Calculated properties

With PET-OMat-S (machine-learned potential), we obtain for MnRh₃Sc₂ (P3̄m1) a volume of 16 Å³ per atom. With GGA-PBEsol, we obtain for Au₈InSn₂ (C2/m) ((001)-plane biaxial strain: -2.25%) a volume of 19 Å³ per atom. With GGA-PBEsol, we obtain for Cd₂MgS₃ (P3m1) a volume of 24 Å³ per atom. Calculations on CoCrF₆ (R3̄) with r2SCAN+rVV10 yield a volume of 11 Å³ per atom. Calculations on GeHfNiSi (P4/nmm) with r²SCAN yield a volume of 15 Å³ per atom. Experiment gives Ag (Fm-3m) at ambient pressure a volume of 16.87 Å³/atom (diffraction). Calculations on bcc Ag (external pressure of 10 GPa) with MACE-MPA-0 (machine-learned potential) yield a volume of 17 Å³ per atom. Calculations on AgO₄VZn (I4̄) with r²SCAN yield a volume of 15 Å³ per atom. Calculations on Al₂BiIrO₈ (Cmmm) with GGA-PBEsol (remark: doubtful) yield a volume of 11 Å³ per atom. Calculations on As₃B₂Ga₂Sb (P3m1) ((101̄0)-plane biaxial strain: +2%) with PET-MAD-S 1.6 (machine-learned potential) yield a volume of 20 Å³ per atom. Experimentally, O3V2 (R-3c) has a volume of 9.91 Å³/atom (diffraction). Calculations on O₃V₂ (C2/m) with GGA-PBEsol yield a volume of 9 Å³ per atom. With r²SCAN, we obtain for Ge₄IrPd₂ (P1̄) (+2% uniaxial strain parallel to [001]) a volume of 17 Å³ per atom. Calculations on ordered Ba₀.₅Sr₀.₅CuSi (P6̄m2) with GGA-PBEsol yield a volume of 23 Å³ per atom. When O6V2Zn (C2) is measured, the volume is 11.07 Å³/atom (diffraction). Calculations on O₆V₂Zn (C2) with PET-OMat-S (machine-learned potential) (remark: doubtful: the cell's symmetry or starting geometry may have kept it from a lower structure) yield a volume of 15 Å³ per atom. Experimentally, Bi2GeTe4 (R-3m) has a volume of 29.61 Å³/atom (diffraction). With GGA-PBEsol, we obtain for Bi2GeTe4 (I-4m2) a volume of 32 Å³ per atom. Calculations on AgI₄Li₃ (Amm2) with HSE yield a volume of 34 Å³ per atom. As measured, unstrained B2Mo (P6/mmm) has a volume of 8.14 Å³/atom (diffraction). Calculations on AlB2-type B₂Mo ((112̄0)-plane biaxial strain: +1.5%) with r²SCAN yield a volume of 9 Å³ per atom. As measured, Br3Mo (Pmmn) has a volume of 28.53 Å³/atom (diffraction). With DFT-LDA, we obtain for Br₃Mo (Pm3̄m) (remark: not the ground state) a volume of 31 Å³ per atom. Calculations on Br₂GaI (C2/m) (external pressure of 6 GPa) with rev-vdW-DF2 yield a volume of 28 Å³ per atom. In experiments on InSb (F-43m), the volume is 33.85 Å³/atom (diffraction). With PET-MAD-S 1.6+D3(BJ) (machine-learned potential), we obtain for InSb (P4₂/mnm) a volume of 36 Å³ per atom. Calculations on Ag₄AuCuSn₄ (Pm) ((100)-plane biaxial strain: -0.5%) with SevenNet-l3i5 (machine-learned potential) yield a volume of 22 Å³ per atom. Calculations on H₆MgPbSr (P3m1) with N12 yield a volume of 12 Å³ per atom. When unstrained Bi3Se4 (R-3m) is measured, the volume is 29.67 Å³/atom (diffraction). Calculations on Bi₃Se₄ (R3̄m) (+2% uniaxial strain parallel to [0001]) with rev-vdW-DF2 yield a volume of 29 Å³ per atom. With DFT-LDA, we obtain for Ag₃C₆LiNa₂ (R32) a volume of 18 Å³ per atom. With r²SCAN, we obtain for ordered PbSnS₀.₅Te₁.₅ (P4mm) a volume of 32 Å³ per atom.